Computed values

Compound, Symmetry, System, Theory, Remark, Result, lab value
PdGeTe4, P2/m, -, DFT (LDA), -, average DOS within approximately ±0.2 eV of the Fermi level 0.534 states/eV per atom, -
D019 Fe3Ga, P6_3/mmc, +1.6% biaxial strain parallel to (10-10), PBEsol+SOC, -, average DOS within approximately ±0.2 eV of the Fermi level 0.707 states/eV per atom; maximum site-projected spin moment 2.218 Bohr magnetons; maximum absolute local orbital moment 0.054 Bohr magnetons, unstrained Fe3Ga (Fm-3m): ordered moment 2.5 μB (for Fe)
TaAu, Cmme, pressure: 10 GPa, r2SCAN+SOC, -, average DOS within approximately ±0.2 eV of the Fermi level 0.657 states/eV per atom; Fermi-surface average of v_F 5.021 10⁵ m/s, -
ordered ZrS1.5Te0.5, P3m1, -, MGGAC, -, average DOS within approximately ±0.2 eV of the Fermi level 0.170 states/eV per atom, -
TiPt6Pd, P4/mmm, -2% biaxial strain parallel to (001), DFT-r2SCAN, -, average DOS within approximately ±0.2 eV of the Fermi level 0.837 states/eV per atom; mean in-plane stress σ_∥ (positive = tensile) -6.729 GPa, -
BaTeSe2, P4mm, +2% biaxial strain parallel to (001), HSE03, "doubtful: the k-mesh, or the interpolation on it, may be too coarse", average DOS within approximately ±0.2 eV of the Fermi level 0.212 states/eV per atom, -
HfNiSi2, P4/nmm, -, r2SCAN-L, -, average DOS within approximately ±0.2 eV of the Fermi level 0.597 states/eV per atom, -
Ta2W3Mo2, R-3m, -, r2SCAN+SOC, -, average DOS within approximately ±0.2 eV of the Fermi level 0.373 states/eV per atom, -
Ru4GeSi, P4/mmm, -, DFT-r2SCAN, -, average DOS within approximately ±0.2 eV of the Fermi level 1.207 states/eV per atom; orientationally averaged unscreened plasma frequency 6.921 eV; basal-plane Drude plasma energy ħω_p 7.116 eV; Drude plasma frequency for light polarized along c 6.513 eV; (ρλ)_avg over directions 5.394 10⁻¹⁶ Ω m²; in-plane ρλ product 5.182 10⁻¹⁶ Ω m², -
Al4NiZn3, P4/mmm, -, DFT-r2SCAN, -, average DOS within approximately ±0.2 eV of the Fermi level 0.359 states/eV per atom, -
V5WC3, P3m1, on the lattice of Nb5WC3, r2SCAN+SOC, "doubtful: a control may not isolate what it is meant to, or may not be quite as described", average DOS within approximately ±0.2 eV of the Fermi level 0.690 states/eV per atom, -
NbTiSi, I4/mmm, -, DFT-HSE06, -, average DOS within approximately ±0.2 eV of the Fermi level 0.441 states/eV per atom, -
ZrSnS2Te2, P3m1, -, HSE12s, -, average DOS within approximately ±0.2 eV of the Fermi level 0.105 states/eV per atom, -
Y2ZnC, P6_3/mmc, -, DFT-HSE06, doubtful: it relaxed to a cell whose proportions differ from the given one's by over 8%, average DOS within approximately ±0.2 eV of the Fermi level 0.729 states/eV per atom, -
Ti2Mo2Rh, I4/mmm, -, rMS-RPBEl, -, average DOS within approximately ±0.2 eV of the Fermi level 0.438 states/eV per atom, -
TiSeTe, P3m1, -, PBEsol+SOC, -, average DOS within approximately ±0.2 eV of the Fermi level 0.444 states/eV per atom, -